DFT results

Compound; Symmetry; Case; expt.; Functional; Volume [Å³/atom]
Hg3Pb3S2Se4; P4mm; -; -; r2SCAN meta-GGA; 26
Ag5CuSn2; Immm; +1.6% biaxial strain in the (010) plane; -; DFT (PBE); 20
ordered NbS0.25Se1.75; P3m1; -; -; GFN1-xTB (tight binding); 17
MoVN2; P4/mmm; -; -; SevenNet-l3i5 (machine-learned potential); 10
In3AlAs4; P1; Cm order with 42% unlike pairs; -; PET-OMAD-S (machine-learned potential); 27
C3Ta2Ti; P-3m1; -2.4% uniaxial strain along [0001]; -; CHGNet 0.3.0 (machine-learned potential); 11
Co3Fe5Pt2; R-3m; -; -; PET-OMat-S (machine-learned potential); 13
Ge4Si; Imma; -1% biaxial strain in the (010) plane; -; Tersoff (force field); 22
Co3NiSi8; Pm-3m; at 12 GPa; -; DFT (PBE); 12
SiTiY; P4/nmm; -; -; RPBE; 21
FeS (iron(II) sulfide); P4/nmm; -; volume = 17.03 Å³/atom (298 K, diffraction); rev-vdW-DF2; 16
CaHfAg2Sn4; P4/mmm; -0.5% uniaxial strain along [110]; -; DFT (PBE); 23